[HSE06+D3] wurtzite gallium mononitride (space group P63mc): calculated smallest direct band-gap energy E_g,dir = 3.37 eV, calculated electronic band gap E_g with SOC included = 3.37 eV, crystallographic density D_x = 6.25 g/cm^3, decomposition energy ΔE_d (compound minus competing phases) = -633 meV atom⁻¹; vs lab value: band gap 3.45 eV (wurtzite, 298 K), band gap 3.4 eV (wurtzite, at Γ), density 6.095 g/cm³
[r2SCAN] Hf4N (space group C2/m): magnetization M = 0.00 Bohr magnetons per atom
[r2SCAN] Pd7B3 (space group P63mc), (30-31) surface: γ_surf = 1.69 J/m2
[PBEsol] SnNa2Se3 (space group P21/c): magnetization M = 0.00 Bohr magnetons per atom
[r2SCAN] Cu7Ge (space group P21/m): heat of formation = 0.01 eV per atom
[r2SCAN] Ti16Sn3RuO40 (space group P1): maximum local magnetic moment = 1.11 μ_B, saturation magnetization = 0.00 T, energy by which FM order is favored over the best competing order = -6 meV per magnetic atom
[r2SCAN] SnLaBa (space group I4/mmm): magnetization M = 0.00 Bohr magnetons per atom
[RPBE] W5Ta2 (space group R-3m): E_ads of CO (RPBE) = -1.789 eV
[r2SCAN] ZnK2GeSe4 (space group I-42m): crystallographic density D_x = 4.18 g/cm^3, decomposition energy ΔE_d (compound minus competing phases) = 6 meV atom⁻¹, crystal binding energy relative to isolated atoms = 3.12 eV per atom
[r2SCAN] Sn16CrCa47O16 (space group I4/mmm): V/N = 22.2 Å3/atom
[HSE06] Hf5Ba6S16 (space group I4/mmm): calculated smallest direct band-gap energy E_g,dir = 1.75 eV
[HSE06] In4GeSb2Te (space group I-42m): calculated energy gap = 0.38 eV
[r2SCAN, an upper bound] ScBiO4 (space group P2/c): ferroelectric double-well depth = 0.0 meV atom⁻¹, energy barrier for polarization reversal = 0.0 meV atom⁻¹
[r2SCAN] TaZr36Ge17N18 (space group P-6m2): magnetization M = 0.00 Bohr magnetons per atom
[HSE06 with spin-orbit coupling where it matters, at 300 K] wurtzite indium monophosphide (space group P63mc): valence-band DOS effective mass m_d* from HSE06 = 0.65 m₀
[r2SCAN] (100)-oriented calcium indium oxide surface (space group Pnma): γ_surf = 1.27 J/m2
[PBEsol] Zr2SiAs3 (space group P-4m2): G = 67 GPa, Young's modulus = 170 GPa
[r2SCAN+U] V4ZnCu3O14 (space group P1): V/N = 13.3 Å3/atom
[HSE06] Ba3SiO (space group Pnma): calculated energy gap = 0.67 eV; vs lab value: band gap 0.62 eV (orthorhombic inverse perovskite, ceramic, 300 K, diffuse reflectance)
[RPBE] (01-12)-oriented ScYO2 surface (space group R-3m): RPBE adsorption energy of O = -3.13 eV
[G0W0 with spin-orbit coupling] silicon monotelluride (space group Cmc21): calculated energy gap = 1.13 eV; vs lab value: SiTe (amorphous): optical gap 1.24 eV (mobility edge to mobility edge transition, pump-probe reflectivity)
[HSE06] Ba4MgTa10O30 (space group Imm2): crystallographic density D_x = 7.88 g/cm^3, decomposition energy ΔE_d (compound minus competing phases) = 23 meV atom⁻¹
[r2SCAN+rVV10] Ga4HgAs4Se (space group R3m), neutral vacancy on the selenium sublattice (VSe): change in net spin moment caused by a single vacancy = 0.00 μ_B
[r2SCAN+U] Mo15LaCa16O48 (space group P1): crystallographic density D_x = 5.07 g/cm^3, decomposition energy ΔE_d (compound minus competing phases) = 24 meV atom⁻¹
[PBEsol] SnRhMg3 (space group Cmcm): crystallographic density D_x = 5.07 g/cm^3, decomposition energy ΔE_d (compound minus competing phases) = -1 meV atom⁻¹, DOS at E_F = 0.43 per eV per atom
[a fit to the RPA's screening (on r2SCAN's bands)] InHg2AgS4 (space group I-42m): screening wave vector = 1.20 Å⁻¹
[r2SCAN+U] O3-type sodium chromium oxide, neutral vacancy on the chromium sublattice (VCr), Cr-rich chemical potentials: E_form = 6.45 eV
[r2SCAN+U+rVV10] Ruddlesden-Popper Sr2TiO4 (space group I4/mmm): bulk modulus K = 143 GPa
[PBEsol] Hf4BN2 (space group Cmcm): heat of formation = -1.32 eV per atom
[r2SCAN] Ga2MoO6 (space group P42/mnm), interstitial C (remark: with the framework broken): E_b of one added C atom = -0.18 eV
[the study of adsorption in HSE06 (starting from r2SCAN's structures)] (121)-oriented Cd2Pt3 surface (space group P4/m): E_ad of H using HSE06 = -0.74 eV, energy of adsorption of CO from the Heyd–Scuseria–Ernzerhof (HSE06) functional = -1.916 eV, HSE06 adsorption energy difference E_ads(H) − E_ads(CO) = 1.17 eV
[r2SCAN] (11-26)-oriented Al7Ca2 surface (space group R-3m): γ_surf = 0.91 J/m2